DFT results

Ti3Pt2Au2C2 in R-3m
functional: r2SCAN
V/N: 14 Å³ per atom

Hf4TlGaPbN2 (010) in Pmn21
functional: r2SCAN
non-dissociative H2O adsorption energy with the r2SCAN functional: -0.24 eV

Ba2PtSe in P63/mmc
functional: r2SCAN+rVV10
net magnetization: 0.0 μB/atom

ThUO4 in P4/mmm
functional: r2SCAN
elastic shear modulus: 80 GPa
E-modulus: 211 GPa

Cd4In2Te7 in C2
functional: HSEsol
net magnetization: 0.0 μB/atom

FeAl4 in C2/c
functional: r2SCAN
net magnetization: 0.2 μB/atom

WRu3 in P-6m2
functional: r2SCAN
net magnetization: 0.0 μB/atom

FrRu2P2 in P4/nmm
functional: r2SCAN
formation energy: -0.4 eV/atom

Nb3Te2I4 in C2/m
functional: r2SCAN+D4
formation energy: -0.6 eV/atom

Mg30SiTe32 in Cm
functional: r2SCAN+rVV10
V/N: 33 Å³ per atom

Ag5Sb4O12 (01-15) in R3m, another cut
functional: r2SCAN
E_surf: 0.9 J m⁻²

tetragonal Cr2B
functional: PBEsol
formation energy: -0.4 eV/atom

Ti5Ru8Ge3 (321) in Pm-3m
functional: r2SCAN
remark: may be polar
E_surf: 2.8 J m⁻²

Ni2RhO4 in Imma, (101) surface, slab: large
functional: r2SCAN
ΔE_H2O* (r2SCAN): -1.31 eV
ΔE_NH3* (r2SCAN): -1.55 eV
r²SCAN relative adsorption energy ΔΔE_ads(H2O − NH3): 0.24 eV

Cs3Ga13As10 in R-3
functional: r2SCAN
V/N: 25 Å³ per atom

Li2Ti3Si3C in P63/mcm
functional: r2SCAN
formation energy: -0.6 eV/atom

ScGe in Cmcm
functional: r2SCAN
elastic shear modulus: 31 GPa
E-modulus: 83 GPa

ordered CaHf0.5Ti0.5O3 in P21/c
functional: PBE0
V/N: 12 Å³ per atom

K2WO(O2)F4 in Cmc21
functional: r2SCAN+rVV10
D_calc: 4.19 g/cc
E_hull (compound itself excluded from the hull): 58 meV/atom
E_coh: 4.77 eV/atom

L21 Co2ZnGe
functional: r2SCAN
formation energy: 0.0 eV/atom

Lu4Hf2Ta4SiC8 in P2/m
functional: r2SCAN
D_calc: 11.79 g/cc
E_hull (compound itself excluded from the hull): 79 meV/atom

NaLiO in P4/nmm
functional: r2SCAN
elastic shear modulus: 48 GPa
E-modulus: 117 GPa

fcc Co
functional: r2SCAN
V/N: 11 Å³ per atom
experiment: volume = 11.13 Å³/atom (291 K, diffraction)

Tb6HgSe4 in Cmcm
functional: r2SCAN+rVV10
D_calc: 8.73 g/cc
E_hull (compound itself excluded from the hull): -5 meV/atom
DOS at the Fermi level: 0.57 per eV per atom

Li2BaMgTe3 in C2/m, tellurium-site antimony
functional: r2SCAN, against HSE06's band edges
donor transition level below the conduction band minimum: 2.01 eV
dopant acceptor ionisation energy from the valence-band edge: 1.43 eV
deepest defect transition level, from the nearer of the VBM and CBM: 1.43 eV

Ba4Al6O12Te in I-43m
functional: HSE06
calculated E_gap: 3.7 eV

KCuSi10O21 in P2/c
functional: r2SCAN+rVV10
bulk modulus: 42 GPa

TiTa(PO4)3 in R-3
functional: HSE06
calculated smallest direct gap: 4.79 eV

K3GaAs2 in Ibam
functional: HSE06+D3
V/N: 29 Å³ per atom

Bi3Te in Pmm2
functional: r2SCAN+rVV10
net magnetization: 0.0 μB/atom

Sr2FeAlO5 in Ima2
functional: r2SCAN+U
D_calc: 4.75 g/cc
E_hull (compound itself excluded from the hull): 3 meV/atom

Pb3HgRu4O14 in R-3m, neutral oxygen vacancy
functional: r2SCAN
change in total cell magnetization due to one vacancy: 0.12 Bohr magnetons